Computed values

GFN1-xTB (tight binding) run on zinc-blende InP in F-43m, -3% biaxial strain in the (001) plane finished: V/N = 26.0 Å³/atom [lab value: unstrained InP (F-43m): volume = 25.27 Å³/atom (diffraction)]
LDA run on Nb₃W₃Al₂ in Pmm2 finished: V/N = 15.8 Å³/atom
PBEsol run on ordered NiGe₀.₁₂₅Si₀.₈₇₅ in Cm finished: V/N = 12.0 Å³/atom
r2SCAN run on NbW2Mo3 in Cmm2, -3% biaxial strain in the (010) plane finished: V/N = 15.6 Å³/atom
optB86b-vdW run on SnBiSbSe4 in R3m finished: V/N = 27.7 Å³/atom
r2SCAN run on ZnTe in F4̄3m finished: V/N = 28.2 Å³/atom [lab value: volume = 28.22 Å³/atom (diffraction)]
PBEsol run on Fe₃Co₈Pd in P2/m, biaxially strained by -2% in the (010) plane finished: V/N = 10.8 Å³/atom
PET-OMat-S (machine-learned potential) run on Sn₅Si₆ in C2/c, P = 2 GPa finished: V/N = 21.6 Å³/atom
GFN1-xTB (tight binding) run on SiC in C2/c finished: V/N = 11.0 Å³/atom [lab value: SiC (R3m): volume = 10.33 Å³/atom (diffraction)]
LDA run on WMoN2 in P63/mmc finished: V/N = 9.8 Å³/atom
PBE+U run on Mn₂SbNbO₇ in Ima2 finished: V/N = 13.1 Å³/atom
PW91 run on rock salt CrN (remark: not the ground state) finished: V/N = 9.1 Å³/atom [lab value: volume = 8.92 Å³/atom (diffraction)]
PBEsol run on PbSnC2 in P3m1 finished: V/N = 17.1 Å³/atom
r2SCAN run on HfTiO4 in Cm, +1% biaxial strain in the (010) plane finished: V/N = 13.4 Å³/atom
PET-OMat-S (machine-learned potential) run on simple cubic Se finished: V/N = 22.8 Å³/atom [lab value: Se (P21/c): volume = 29.25 Å³/atom (150 K, diffraction)]
PBEsol run on Hg₂B₂O₅ in P1̄ (remark: doubtful: it relaxed to a cell whose proportions differ from the given one's by over 8%) finished: V/N = 14.3 Å³/atom
rigid-ion Morse (force field) run on SrAl₂TiO₆ in I4̄2m (remark: doubtful: it relaxed to a cell whose proportions differ from the given one's by over 8%) finished: V/N = 10.5 Å³/atom
PW91 run on AgIn₅S₈ in F4̄3m, biaxially strained by -1% in the (001) plane finished: V/N = 24.0 Å³/atom
PBE+U run on La₄Fe₃O₁₀ in I4/mmm finished: V/N = 13.1 Å³/atom
r2SCAN run on hexagonal close-packed Ti finished: V/N = 17.3 Å³/atom [lab value: volume = 17.66 Å³/atom (diffraction)]
SevenNet-l3i5 (machine-learned potential) run on Pd₃Cu₃Si₂ in Pmmm finished: V/N = 13.3 Å³/atom
PBE run on CrNbCN in R3m finished: V/N = 10.1 Å³/atom
PET-OMAD-S (machine-learned potential) run on In₅AlN₆ in R3, biaxially strained by -2.4% in the (0001) plane finished: V/N = 14.1 Å³/atom
PBE+U run on NaLi₃Mn₂F₁₂ in P3̄ finished: V/N = 11.7 Å³/atom
LDA run on SiGe7 in Pmm2 finished: V/N = 21.5 Å³/atom
GFN1-xTB (tight binding) run on In₂AlGaN₄ in P3m1, -0.8% uniaxial deformation along [112̄0] finished: V/N = 14.9 Å³/atom
rev-vdW-DF2 run on HgCTe2 in R3m finished: V/N = 24.1 Å³/atom
MACE-MPA-0+D3(BJ) (machine-learned potential) run on BaCaTi₂O₆ in I4̄2m finished: V/N = 12.1 Å³/atom
PBE run on Ta₆Ni₆C in Fd3̄m finished: V/N = 13.5 Å³/atom
PBE run on KNi4Sn2 in I4/mcm finished: V/N = 17.5 Å³/atom
SevenNet-0+D3(BJ) (machine-learned potential) run on ordered InSe₀.₇₅S₀.₂₅ in P3m1, biaxially strained by +2% in the (0001) plane finished: V/N = 29.7 Å³/atom
PET-OMAD-S (machine-learned potential) run on σ-Ta₂Al in P4₂/mnm, P = 2.5 GPa finished: V/N = 16.5 Å³/atom